Simulation summary

IrFeTlO<sub>6</sub> (P312, #149); r2SCAN+U; volume 12.1 Å³/atom
TaUO<sub>5</sub> (P222<sub>1</sub>, #17); r2SCAN+U; volume 14.1 Å³/atom
Cr<sub>2</sub>MnNiO<sub>6</sub> (R3, #146); r2SCAN+U; volume 9.6 Å³/atom
K<sub>2</sub>B<sub>2</sub>Se<sub>3</sub>O<sub>10</sub> (Pnma, #62); r²SCAN; volume 15.6 Å³/atom
Rb3CdF6 (P21/c); r²SCAN; volume 20.1 Å³/atom
BiInAu<sub>3</sub>Sb (P2<sub>1</sub>/m, #11); r²SCAN; volume 24.3 Å³/atom
Sn<sub>2</sub>Ca<sub>2</sub>Se<sub>5</sub> (Cmc2<sub>1</sub>, #36); r2SCAN+rVV10; volume 27.1 Å³/atom
AcCsO<sub>2</sub> (P6<sub>3</sub>/mmc, #194); r²SCAN; volume 22.8 Å³/atom
Au<sub>5</sub>AgCu<sub>6</sub> (Cmmm, #65); r²SCAN; volume 14.5 Å³/atom
C<sub>8</sub>H<sub>20</sub>Cl<sub>2</sub>N<sub>2</sub>O<sub>3</sub>Pt (P-1, #2); r2SCAN+rVV10; volume 8.9 Å³/atom
RbFePaO4 (Imma); r2SCAN+U; volume 16.7 Å³/atom
BaZnOSe (P63mc); r²SCAN; volume 23.0 Å³/atom
Ga<sub>2</sub>CaGeO<sub>6</sub> (C2/c, #15); r²SCAN; volume 13.0 Å³/atom
NaCdBr3 (R-3); r2SCAN+rVV10; volume 28.4 Å³/atom
Ag<sub>2</sub>SiAs<sub>2</sub> (I-42d, #122); r²SCAN; volume 20.6 Å³/atom
K<sub>2</sub>SiCl<sub>6</sub> (Fm-3m, #225); r2SCAN+rVV10; volume 24.1 Å³/atom
Al<sub>2</sub>Zn<sub>15</sub>Y<sub>2</sub> (R-3m, #166); r²SCAN; volume 15.6 Å³/atom
rubidium dibromoiodate (P6<sub>3</sub>/mmc, #194); r2SCAN+rVV10; volume 52.3 Å³/atom
Ca<sub>2</sub>BN<sub>2</sub> (I4/mmm, #139); r²SCAN; volume 18.2 Å³/atom
Al<sub>2</sub>IrSr (Cmcm, #63); r²SCAN; volume 22.2 Å³/atom
PdIrTi (Cmcm, #63); r²SCAN; volume 14.7 Å³/atom
Ta6Cr5Al (Immm); r²SCAN; volume 15.0 Å³/atom
C<sub>14</sub>H<sub>22</sub>Cl<sub>4</sub>N<sub>4</sub> (P-1, #2); r2SCAN+rVV10; volume 10.0 Å³/atom; vs measured: volume = 10.45 Å³/atom (295 K, diffraction)
RuCo<sub>4</sub>Zr<sub>5</sub> (P4/mmm, #123); r²SCAN; volume 16.7 Å³/atom
TaBaTlS<sub>4</sub> (P2<sub>1</sub>/m, #11); r2SCAN+rVV10; volume 29.6 Å³/atom
SnHfSb (P4/nmm, #129); r²SCAN; volume 23.6 Å³/atom
ordered Mg<sub>0.5</sub>Zn<sub>0.5</sub>S (P3m1, #156); r²SCAN; volume 21.1 Å³/atom
Ti4C2SeS (P-6m2); r²SCAN; volume 12.9 Å³/atom
CuLi<sub>3</sub>Se<sub>2</sub> (Ibam, #72); r²SCAN; volume 18.6 Å³/atom
Co<sub>5</sub>Sc<sub>12</sub>Sb (Immm, #71); r²SCAN; volume 19.5 Å³/atom
CoAmO3 (C2/m); r2SCAN+U; volume 11.3 Å³/atom
Nb<sub>2</sub>Mg<sub>2</sub>CuO<sub>8</sub> (C2/c, #15); r2SCAN+U; volume 11.1 Å³/atom